## Li2Se4SnZn [I-4], (001) biaxial strain, ε = +2%
optB88-vdW results
volume per atom: 25.7 Å3/atom
experiment: unstrained Li2Se4SnZn (Pc): volume 24.45 Å³/atom (296 K, diffraction)

## CdHgSSe [P3m1]
MACE-MPA-0 (machine-learned potential) results
remark: without LO-TO splitting
top zone-centre optical mode: 236 cm-1

## CaN2Zn2 [P2/m]
r²SCAN results
volume per atom: 13.5 Å3/atom

## SnBiF [P-6m2]
GGA-PBEsol results
ρ_calc: 8.967 g cm⁻³
average nearest-neighbor distance ⟨d_NN⟩: 2.845 Å
length of lattice vector a: 4.634 Å
c-axis lattice parameter: 3.452 Å
mean Bi-site bond distance (CN = 14): 3.222 Å

## Sc2InAl2N5 [Immm]
PET-MAD-S 1.6 (machine-learned potential) results
volume per atom: 10.5 Å3/atom

## AuCuSb4Y2 [P-4m2]
GGA-PBEsol results
formation energy from the elements: -0.68 eV/atom

## MgZnO2 [Cm], +4.5% uniaxial strain along [001]
rigid-ion Morse (force field) results
energy relative to the unstrained structure: 7.722 meV atom⁻¹
uniaxial normal stress (compression negative): 4.806 GPa

## GeS2Se2Sn, 2D sheet, -2.4% in-plane biaxial strain
HSE results
computed band gap: 0.87 eV